First-principles data

With rev-vdW-DF2, we obtain for 1T-HfS2 (#164) a calculated band gap of 1.0 eV. In experiments on it, the band gap is 1.96 eV (1T octahedral layered).
With DFT (PBE), we obtain for the As_Ga[0] defect (site 2 of 5) in ordered Ga0.625Al0.375As (#156) (48 atoms per supercell, pure elements as reference) a formation energy of 1.8 eV.
Calculations on Al2Cu (#12) with DFT (PBEsol) yield a density of states within about 0.2 eV of the Fermi level of 0.307 states/eV per atom.
Calculations on the C_N defect (site 2 of 4) in Si2GeN4 (#11) (1 of 16 replaced) with DFT (r2SCAN) yield a substitution energy of 3.5 eV.
With DFT (PBEsol), we obtain for the (010) face of ordered Sn0.5Si0.5O2 (#14) (4.6 Å thick film) a surface energy of 1.1 J/m².
With PBE0, we obtain for Br substituting for S (site 2 of 2) in KS (P-62m) (16.7% Br) (remark: doubtful: the run may have ended in a false, metastable or unconverged electronic or spin state) a calculated widest gap near the Fermi level of 0.853 eV, a calculated gap between filled and empty levels of 0.000 eV, a net spin moment of the cell of 0.000 μB and a largest spin moment on one atom of 0.000 μB.
Calculations on the v_Ge[0] defect (site 3 of 3) in Ge7SeTe6 (#146) (28 atoms per supercell, pure elements as reference) with PET-OMat-S (machine-learned potential) yield a formation energy of 0.4 eV.
With DFT (r2SCAN), we obtain for the (110) face of tetragonal BaO2 (#139) (10.7 Å thick film) an ionization energy of 3.3 eV.
Calculations on the (110) face of V2MnFe (#123) (6.0 Å thick film) with DFT (r2SCAN) (remark: doubtful) yield a magnetic moment of 0.2 μB per atom.
With DFT (PBE), we obtain for a neutral P vacancy in Ga3PSb2 (P3m1) (24-atom cell) a density of states within about 0.4 eV of the Fermi level of 0.268 states/eV per atom.
Calculations on the (010) face of PdNiGe (#38) (11.1 Å thick film) with DFT (PBE) yield a work function of 4.6 eV.
With DFT (PBE), we obtain for a (100) film of ZrO2 (about 9 Å thick, with Ti for the outermost Zr) an electron affinity of 4.3 eV.